Computed values

According to DFT-HSE06, LiSr2ReO6 (R-3, No. 148) has a theoretical VBM–CBM gap of 3.3 eV.

At the DFT-HSE06 level, Zn2GaTaN4 (I-42m, No. 121) shows a theoretical VBM–CBM gap of 3.5 eV.

At the DFT-HSE06 level, orthorhombic NaBF4 shows a theoretical VBM–CBM gap of 10.2 eV.

At the DFT-HSE06 level, Rb6Cd8O11 (P21/c) shows a theoretical VBM–CBM gap of 2.0 eV.

At the DFT-HSE06 level, NbWHSe4 (P-6m2) shows a theoretical VBM–CBM gap of 1.5 eV.

According to DD-r2SCANH with spin-orbit coupling, Hg3OI (P-1, No. 2) has a theoretical VBM–CBM gap of 2.0 eV.

At the DFT-HSE06 level, matlockite-type CaHCl shows a theoretical VBM–CBM gap of 5.0 eV.

According to r2SCAN+rVV10, MgSb2I2 (R-3m) has a theoretical VBM–CBM gap of 1.5 eV.

At the DFT-r2SCAN level, ZrO2 (Pbcm, No. 57) shows a theoretical VBM–CBM gap of 4.5 eV. Experimentally, ZrO2 (phase not stated) has a band gap of 5.8 eV (indirect).

According to DD-r2SCANH with spin-orbit coupling, Ag5PS4Cl2 (Amm2, No. 38) has a theoretical VBM–CBM gap of 3.0 eV. Experiment gives it an optical gap of 2.71 eV (at room temperature, by diffuse reflectance).

At the DFT-HSE06 level, CaB6N6Cl2 (P3, No. 143) shows a theoretical VBM–CBM gap of 4.8 eV.

According to DFT-HSE06, K2PtTe (Cmcm, No. 63) has a theoretical VBM–CBM gap of 0.6 eV.

At the DFT-r2SCAN level, TlF3 (R-3c) shows a theoretical VBM–CBM gap of 2.3 eV.

According to DFT-r2SCAN, elpasolite Cs2NaLaI6 has a theoretical VBM–CBM gap of 3.6 eV.

According to DFT-HSE06, LuAgSe2 (P3m1, No. 156) has a theoretical VBM–CBM gap of 2.5 eV.

According to DFT-HSE06, Y2TeO6 (P321) has a theoretical VBM–CBM gap of 5.3 eV.